DFT results

When CsI2 in C2/m is calculated with PBEsol, the static dielectric constant κ is 10.9. When Mg2SnGeAsP3 in P1 is calculated with r2SCAN, the relative permittivity εr (electronic contribution, averaged over directions) is 8.651 and the orientationally averaged refractive index in the long-wavelength limit is 2.941. When BiCsO2 in C2/c is calculated with r2SCAN+D3(BJ), the heat of formation is -1.49 eV per atom. We ran GFN1-xTB (tight binding) on Ga5PAs4 in Imm2 and found that its mean atomic volume is 23.7 Å^3/atom. When Hf3Ge3N8 in R-3m ((11-20) plane strained biaxially by +3%) is calculated with WC, the calculated lowest direct bandgap is 1.350 eV. When Ga3AlAs2N2 in Cmm2 is calculated with PBEsol, the heat of formation is -0.25 eV per atom. We ran HSE06+D3(BJ) on selenium disulfide in C2 (+0.5% uniaxial deformation along [010]) and found that its calculated lowest direct bandgap is 2.805 eV. We ran HSE06 on L12 Pt3Ti (remark: doubtful: it includes the strain energy of another functional's geometry) and found that its heat of formation is -1.01 eV per atom. We ran PBEsol on Pb2Mn in I4/mcm (+4.5% shear, axes [110] and [001]) and found that its calculated energy gap is 0.00 eV. When alpha-SnWO4 ((001) plane strained biaxially by +1%) is calculated with r2SCAN, the strain-induced change in total energy is 1.361 meV per atom and the average in-plane stress (tensile positive) is 1.580 GPa. When AlGa2AgY in I-4m2 is calculated with r2SCAN (remark: without LO-TO splitting), the ω_max(Γ) is 271 1/cm. We ran rMS-RPBEl on Cu2IrTi in P4/mmm and found that its heat of formation is -0.31 eV per atom. We ran SevenNet-0+D3(BJ) (machine-learned potential) on TlLiRb2I4 in P2/m and found that its heat of formation is -1.45 eV per atom. When Tl2Ba2O5 in Ima2 ((001) plane strained biaxially by -2.4%) is calculated with r2SCAN, the mean atomic volume is 17.8 Å^3/atom. In experiments on unstrained Tl2Ba2O5 (Pnma), the volume is 18.17 Å³/atom (diffraction). We ran HSE06 on VSrNO2 in P4mm and found that its Hill shear modulus is 52.62 GPa, its VRH Young's modulus is 134.0 GPa, its maximum phonon frequency at Γ (simulation cell) is 1059 1/cm and its Poisson's ratio νH in the Hill approximation is 0.273. When InTi5 in P-62m is calculated with LDA, the density of states within about 0.2 eV of the Fermi energy is 0.999 states/eV per atom.